Q: What does PET-MAD-S 1.6 (machine-learned potential) give for O4 Ti1 W1 (Cmmm) (uniaxial strain ∥ [010]: +1%)?
A: The average volume per atom is 11 A^3/atom.

Q: What does DFT (PBEsol) give for Ni1 Pt1 (P6̄m2)?
A: The average volume per atom is 13 A^3/atom.

Q: What does PET-OMat-S (machine-learned potential) give for Nb3Mo3CuAl (Pmm2)?
A: The average volume per atom is 16 A^3/atom.

Q: What does SevenNet-0 (machine-learned potential) give for Pb1 Si3 (R3m) (remark: doubtful: it relaxed to a cell whose proportions differ from the given one's by over 8%)?
A: The average volume per atom is 25 A^3/atom.

Task: estimate the DFT-LDA result for Cd1 Mg5 Te6 (C2).
Answer: average volume per atom 26 A^3/atom

Q: What does DFT (PBEsol) give for CsCl-type rhodium aluminide?
A: The average volume per atom is 13 A^3/atom.

Task: estimate the DFT (PBEsol) result for As1 Ga1 In1 Sb1 (Pmm2) (-3% equibiaxial strain in (001)).
Answer: average volume per atom 28 A^3/atom

Q: What does DFT (PBEsol) give for As2 In3 P1 (P3m1)?
A: The average volume per atom is 28 A^3/atom.

In the lab, Ag (Fm-3m) shows a volume of 17.05 Å³/atom (293 K, diffraction).
Task: estimate the DFT (PBE) result for Ag (elemental silver) (Im3̄m).
Answer: average volume per atom 18 A^3/atom

Task: estimate the GFN1-xTB (tight binding) result for Hf1 Se8 Zr3 (P4̄m2) (pressure: 2 GPa).
Answer: average volume per atom 23 A^3/atom

As measured, LiCoO2 (R-3m) has a volume of 8.04 Å³/atom (298 K, diffraction).
Task: estimate the DFT (PBE) result for LiCoO2 (P63mc).
Answer: average volume per atom 8 A^3/atom

Task: estimate the DFT (PBE) result for ZnCd3S4 (P-43m) (P-43m order).
Answer: average volume per atom 24 A^3/atom